Calculated properties

With PBEsol, we obtain for the (110) ZnAgPt2 surface (space group P4/mmm, #123) (t_film = 6.1 Å) (remark: doubtful: it includes the strain energy of another functional's geometry) a surface energy γ of 1.82 J m-2.

With MACE-MPA-0 (machine-learned potential), we obtain for a neutral Ga-on-As antisite (next to 3 Ga and 1 In) in InGa2SbAs2 (space group P3m1) (24-atom cell, from the pure elements) an E_form of 0.87 eV.

Calculations on MgNaBO3 (space group C2/c, #15) with r2SCAN yield a lattice parameter along the a axis of 4.994 angstrom, a lattice parameter b of 8.799 angstrom and a lattice parameter c of 5.496 angstrom. In the lab, it shows a = 5.013, b = 8.801, c = 5.528 Å (295 K, powder X-ray diffraction, on the paper's own axes).

With SevenNet-0+D3(BJ) (machine-learned potential), we obtain for zinc-blende CdSe (space group F-43m) a V/N of 28.8 Å^3/atom. Experimentally, CdSe (P63mc) has a volume of 28.05 Å³/atom (diffraction).

With PBEsol, we obtain for the point defect O_i[0] in L12 NiFe3 (space group Pm-3m, #221) (periodic cell with 32 atoms) a D(E) averaged from about 0.4 eV below to about 0.4 eV above E_F of 1.356 states/eV per atom and a spin polarization around the Fermi energy of 13.72 %.

With WC, we obtain for the point defect Bi_Sb in Ir3CoHf4Sb4 (space group P-43m, #215) (1 out of 8) a calculated largest gap near E_F of 1.125 eV and a calculated energy separation between the highest filled and lowest empty states of 1.125 eV.

Calculations on SnSiO4 (space group Pmn21, #31) with r2SCAN (remark: doubtful: it includes the strain energy of another functional's geometry) yield an enthalpy of formation of -2.29 eV/atom.

With vdW-DF-cx, we obtain for CdMgGe2P4 (space group I-4, #82) a V/N of 22.9 Å^3/atom.

Calculations on a (001)-oriented film of AlPd (about 7 Å thick, with germanium in place of the outermost aluminum) with PBE yield an average nearest-neighbor distance of 2.566 angstrom, a height difference Δz between the highest and lowest atoms of 5.836 angstrom and a separation between a replacement atom and the closest atom in the rest of the thin film of 2.586 angstrom.

Calculations on the (110) MnTi2Ca2O8 surface (space group C2/m, #12) (t_film = 5.2 Å) with PBEsol yield a surface energy γ of 0.96 J m-2.

Calculations on the point defect Ga_Ge in SiGeO4 (space group Pnc2, #30) (1 out of 4) with PBE yield a lattice parameter along the a axis of 4.730 angstrom, a lattice parameter b of 4.242 angstrom, a lattice parameter c of 5.269 angstrom, a doped-site bond distance d_avg, averaged over the 6 nearest neighbours of 1.969 angstrom and an atomic volume change ΔΩ/Ω_0 of 1.348 %.

With PBEsol, we obtain for Ti3Hf2N5 (space group I4/mmm, #139) a lattice parameter along the a axis of 3.077 angstrom and a lattice parameter c of 21.65 angstrom.

Calculations on a sheet of Hf3SSe5 (space group R3) (2 layers) with LDA yield an ionization potential of 5.85 eV.

With PW91, we obtain for the (001) PtZrSi surface (space group Pnma, #62) (t_film = 15.1 Å) (remark: doubtful: it includes the strain energy of another functional's geometry) a surface energy γ of 2.23 J m-2.

With PBE, we obtain for the point defect Ag_Cu in sodium cuprate(III) (NaCuO2) (space group C2/m, #12) (1 out of 6) (remark: doubtful) an energy of substitution of 1.28 eV.

Calculations on the point defect Al_As[0] in aluminium arsenide (AlAs) (periodic cell with 54 atoms) with PBE yield a calculated largest gap near E_F of 0.505 eV and a calculated energy separation between the highest filled and lowest empty states of 0.000 eV. In the lab, undoped AlAs (cubic, F-43m) shows a band gap of 2.16 eV (indirect).